Calculated properties

formula, symmetry, system, functional, remark, net moment [μB per atom], lab value
CoTiCl6, R-3, on the lattice of MnTiCl6, TASK, -, 0.4, -
tetragonal CrLi₂RbO₄, I4̄2m, magnetic moments reversed on every other (101) plane, LDA+U, -, 0.0, -
tetragonal GaNiCo₂, P4/mmm, moments alternating up-down-up-down, r²SCAN, -, 0.0, -
PuIn2, Cmmm, "+2.25% biaxial strain in the (100) plane, other dimensions held", GGA-PBEsol, not the ground state, 0.0, -
monoclinic NiOF₃, C2/m, "ε_[010] = -2.4%, uniaxial", HSE, "doubtful: the run may have ended in a false, metastable or unconverged electronic or spin state", 0.4, -
tetragonal NiCo₉Ta₂, P4/mmm, -, r²SCAN, -, 0.9, -
FeCo2Sn, P4/mmm, -1.6% biaxial strain in the (001) plane, DFT-LDA, -, 1.2, "FeCo2Sn (Fm-3m): saturation moment per atom = 1.295 μB (film, 5 K, magnetometry)"
tetragonal InRh₂Pu₂, P4/mbm, "uniaxial strain ∥ [100]: +2.4%, transverse dimensions constant", GGA-PBEsol, -, 2.0, -